## RbNaS [P4/nmm, #129]
PBEsol results
cell volume per atom: 27.2 Å³ per atom
experiment: volume 27.78 Å³/atom (diffraction)